rutile PbO₂ (+1.2% isotropic strain within the (100) plane) was studied in DFT-HSE06, where its computed direct band gap equals 0.452 eV, its ΔE vs. the undeformed cell equals 1.730 meV per atom and its mean in-plane normal stress in the tension-positive convention equals 1.845 GPa.
Within DFT-HSE06, LaAlSe2 in Pm is found to have an atomic volume of 24.6 Å³ per atom.
triclinic Ca₄SnN₄ in P-1, triclinic was studied in DFT-PBEsol, where its m_e* equals 0.27 m_0.
tetragonal Li₂Mg₂SbP in P4mm, tetragonal was studied in PBEsol+D3, where its min. optical phonon freq. at Γ (imag. as negative) equals -69.06 1/cm.
orthorhombic SnMg₃SeTe₃ in Pmm2, orthorhombic was studied in optB88-vdW, where its atomic volume equals 35.6 Å³ per atom.
Within DFT-HSE06, rhombohedral Ta₂Nb₃V in R-3m, rhombohedral is found to have an enthalpy of formation of 0.02 eV atom⁻¹.
rhombohedral SrPbF₆ in R-3, rhombohedral was studied in DFT-PBEsol (remark: doubtful: two programs disagree under PBEsol), where its atomic volume equals 21.5 Å³ per atom. When SrPbF6 (P42/mmc) is measured, the volume is 15.20 Å³/atom (diffraction).
Ag2Sc2S3Se in C2 was studied in TPSSh, where its computed direct band gap equals 2.804 eV.
Within BLYP, rhombohedral NiF3 in R-3c is found to have a max. atomic spin moment m_s of 0.814 μ_B.
L11 PdAg was studied in DFT-PBEsol, where its atomic volume equals 15.6 Å³ per atom.
Within r²SCAN+D3(BJ), rhombohedral Ga₃Al₂N₄P in R3m, rhombohedral (+1% isotropic strain within the (10-10) plane) is found to have a N(E) within ~0.2 eV of E_F of 0.064 states/eV per atom, a ΔE vs. the undeformed cell of 2.458 meV per atom and a mean in-plane normal stress in the tension-positive convention of 3.300 GPa.
trigonal SrLaPd₂Sb₂ in P-3m1, trigonal was studied in DFT-HSE06, where its bulk modulus B_0 equals 69 GPa.
Within DFT-r2SCAN, Cu2CdSiSe4 in Pmn21 (+4.5% shear strain between [100] and [001]) is found to have a ΔE vs. the undeformed cell of 3.203 meV per atom and a stress in shear of 1.014 GPa.
Within MS2, hexagonal Hf₄C₂SbTe in P-6m2, hexagonal is found to have a N(E) within ~0.2 eV of E_F of 0.330 states/eV per atom.
tetragonal LaRu₂Sb₂ in I4/mmm, tetragonal was studied in WC, where its min. optical phonon freq. at Γ (imag. as negative) equals 79.10 1/cm.
Within DFT-r2SCAN, cubic MgYPt₂ in Fm-3m, cubic (remark: without LO-TO splitting) is found to have a highest optical phonon frequency at Γ of 241 1/cm.
Within SevenNet-l3i5+D3(BJ) (machine-learned potential), rhombohedral BiGaSb₂S₆ in R3m, rhombohedral (remark: without LO-TO splitting) is found to have a highest optical phonon frequency at Γ of 309 1/cm.
orthorhombic BaPbLu₄O₈ in Amm2, orthorhombic was studied in MACE-MPA-0 (machine-learned potential) (remark: doubtful: the cell and its end members may not have kept one structure), where its mixing enthalpy with respect to Cmcm BaLu₂O₄ and Cmcm PbLu₂O₄ equals -4.299 meV per atom.
Within BEEF-vdW, orthorhombic VBiTe in Pmn2₁, orthorhombic (remark: not the ground state) is found to have a total magnetic moment per atom of 0.69 Bohr magnetons per atom.
Within PET-MAD-S 1.6 (machine-learned potential), Cu2B2STeSe2 in C2 is found to have an atomic volume of 17.3 Å³ per atom.
Within DFT-r2SCAN, monoclinic Cd₃N₂ in C2/m, monoclinic is found to have an average first-shell bond length around the Cd site of 2.429 angstrom.
Within DFT-HSE06, Be3HgS2Se2 in Fmm2 is found to have an atomic volume of 18.1 Å³ per atom.
Within rev-vdW-DF2, hexagonal HfMoSe₂Te₂ in P-6m2, hexagonal is found to have an enthalpy of formation of -0.55 eV atom⁻¹.
Within DFT-PBEsol, orthorhombic GaAl₂N₃ in Imm2, orthorhombic (in the ScAl₂N₃ lattice) is found to have a total (electronic + ionic) dielectric constant of 10.1.